Simulation summary

| formula | symmetry | system | theory | calculated bandgap energy [eV] | lab value |
|---|---|---|---|---|---|
| tetragonal Ti2W2C3 | I4/mmm | - | DFT (PBEsol) | 0.00 | - |
| tetragonal Fe6ZnGe | P4/mmm | +0.8% (001) biaxial strain | AM05 | 0.00 | - |
| ZrMo2O8 | C2/c | - | vdW-DF-cx | 2.87 | - |
| monoclinic TiSe3 | P2_1/m | [010]–[100] shear strain: +1.2% | HSE06+D3(BJ) | 0.51 | - |
| α-Al4SiC4 | - | uniaxial strain ∥ [1-100]: +3%, transverse dimensions constant | PBE0 | 2.48 | unstrained Al4SiC4 (hexagonal wurtzite-type Al4SiC4, P63mc): band gap = 2.5 eV (phase modulated spectroscopic ellipsometry) |
| BaMg2SeS2 | Immm | +3% uniaxial strain along [001] | HISS | 3.06 | - |
| chalcopyrite CuGaSe2 | I-42d | - | M05-2X | 4.19 | band gap = 1.7 eV (experimental value quoted from Samanta) |
| orthorhombic Hf2TaSn | Ama2 | - | r²SCAN+D3(BJ)+SOC | 0.00 | - |
| monoclinic Al2HF5 | C2 | - | DD-PBE0 | 11.44 | - |
| hexagonal AgCu | P6_3/mmc | - | HSE06 hybrid DFT | 0.00 | - |
| trigonal TiNb2AlC2 | P3m1 | - | HSEsol | 0.00 | - |
| tetragonal LaRh2B2O | I4/mmm | - | HSE06 hybrid DFT | 0.00 | - |
| cubic Rb2PdH6 | Fm-3m | -1.6% [110] uniaxial strain | HSE06 hybrid DFT | 4.45 | - |
| orthorhombic TiAg | Pmma | -2.4% (010) biaxial strain | HSE06 hybrid DFT | 0.00 | - |
| tetragonal TaNi2B2 | I4/mmm | in the HfNi2B2 lattice | HSE12+SOC | 0.00 | - |
| orthorhombic InGa3Al2Sb6 | Pmm2 | - | r²SCAN+D4+SOC | 0.36 | - |